Computed values

We ran a learned potential, harmonic, on a structure that the potential relaxed and DFT didn't on WO3 in P63/mcm and found that its lowest Γ-point optical phonon frequency from a machine-learned potential (negative if imaginary) is -190 cm⁻¹, its ω_max(Γ) (MLIP, no LO-TO splitting) is 1068 cm⁻¹, its phonon ω_min over cell-doubling q (ML potential, < 0 if imaginary) is -133 cm⁻¹, its most negative phonon frequency (MLIP, 0 if no imaginary modes) is -190 cm⁻¹ and its MLIP maximum phonon frequency is 1069 cm⁻¹. We ran r2SCAN+U on NiHfSi2O7 in C2 and found that its highest magnetic moment on any atom is 1.74 Bohr magnetons, its μ0M is 0.00 T and its min(E_non-FM) − EFM is -1 meV per magnetic atom. When Ca2RbCsH6 in Fm-3m is calculated with HSE06, the calculated energy band gap is 4.37 eV. When Mg3V2O9H2 in P-3m1 is calculated with r2SCAN+U, the G-modulus is 33.2 GPa and the E-modulus is 85 GPa. We ran r2SCAN on Al5GaAg3 in P3m1 and found that its volumetric mass density is 5.92 g/cm3, its decomposition energy (negative if stable) is 31 meV atom⁻¹, its cohesive energy Ec is 3.27 eV/atom and its N(EF) is 0.33 per eV per atom. When Ag2SiTe3 in Cmc21 is calculated with r2SCAN+rVV10, the bulk modulus K is 48 GPa. We ran r2SCAN on Sc2RaO4 in Pnma and found that its bulk modulus K is 138 GPa. When OsCoRe3 in Cmcm is calculated with r2SCAN, the E_f is -0.01 eV/atom. We ran r2SCAN+U on CsCrVO3F3 in Pnma and found that its G-modulus is 44 GPa and its E-modulus is 111 GPa. We ran r2SCAN+U on VF2 in Pnma and found that its magnetic moment is 0.00 μ_B/atom. When ZnNi2Nb in Pmmn is calculated with r2SCAN, the volumetric mass density is 8.87 g/cm3, the decomposition energy (negative if stable) is 35 meV atom⁻¹, the cohesive energy Ec is 4.53 eV/atom and the N(EF) is 0.55 per eV per atom. When LiMn10As4Te4 in P-42m is calculated with r2SCAN (remark: the magnetic order is undecided), the highest magnetic moment on any atom is 4.11 Bohr magnetons, the μ0M is 0.03 T and the min(E_non-FM) − EFM is -342 meV per magnetic atom. When the (10-11) face of VB3 in R-3m is calculated with r2SCAN, the surface energy γ is 3.06 J/m^2. When AlTlSiO4 in R3c (temperature: 300) is calculated with Boltzmann equation in PET-MAD, on a structure that the potential relaxed and DFT didn't, the coherence (tunnelling) conductivity normalised to total κL at 300 K (BTE, MLIP force constants) is 31.69 %, the four-phonon scattering fraction for heat-carrying phonons at 300 K (BTE, MLIP) is 9.1 %, the phonon mean free path at 50% cumulative lattice thermal conductivity at 300 K (BTE, machine-learning potential) is 4.6 nm, the phonon thermal conductivity along a at 300 K from the BTE with MLIP force constants is 1.50 W/(m·K), the lattice thermal conductivity κb at 300 K from BTE calculations with an ML potential is 1.50 W/(m·K) and the lattice thermal conductivity along the c axis at 300 K (BTE, MLIP) is 1.40 W/(m·K). We ran r2SCAN on the (10-11) surface of Zr2BeB3 in P6/mmm and found that its surface energy γ is 3.28 J/m^2. Measurements on Y2GeO5 (phase not stated) find a density of 4.83 g/cm³. When Y2GeO5 in Pnma is calculated with r2SCAN, the volumetric mass density is 5.25 g/cm3, the decomposition energy (negative if stable) is -1 meV atom⁻¹ and the cohesive energy Ec is 6.47 eV/atom. Measurements on CuS2 (P21) find a volume of 15.46 Å³/atom (293 K, diffraction). When CuS2 in P-421m is calculated with rev-vdW-DF2, the average volume per atom is 18.1 Å³/atom. We ran r2SCAN on the (0001) surface of NaLiYScSeS3 in R3m and found that its surface energy γ is 0.38 J/m^2. When Hf5Si3 (P63/mcm) is measured, the formation enthalpy is -559 kJ/mol (298 K). When Hf5Si3 in I4/mcm is calculated with r2SCAN, the E_f is -0.74 eV/atom. We ran HSE06+D3 on Sn2Na2Rb2Sb2BrCl in P-3m1 and found that its calculated smallest direct band-gap energy Eg,dir is 1.77 eV, its volumetric mass density is 4.30 g/cm3 and its decomposition energy (negative if stable) is 27 meV atom⁻¹. When Ga3ScN4 in Cm is calculated with r2SCAN, the E_f is -0.89 eV/atom. When Ta3Mg2Bi3O14 in P1 is calculated with r2SCAN with the gap of HSE06, with independent particles, the extinction coefficient k of the film at 193 nm is 1.47 and the real part of the film's complex refractive index at 193 nm is 2.70. We ran r2SCAN+rVV10 on MgP4Te in Pmn21 and found that its G-modulus is 18 GPa and its E-modulus is 45 GPa. As measured, Cr2CuTe4 (Fd-3m) has a density of 6.67 g/cm³ (spinel). We ran r2SCAN on Cr2CuTe4 in Fd-3m and found that its volumetric mass density is 6.41 g/cm3, its decomposition energy (negative if stable) is -31 meV atom⁻¹, its cohesive energy Ec is 3.25 eV/atom and its N(EF) is 0.34 per eV per atom.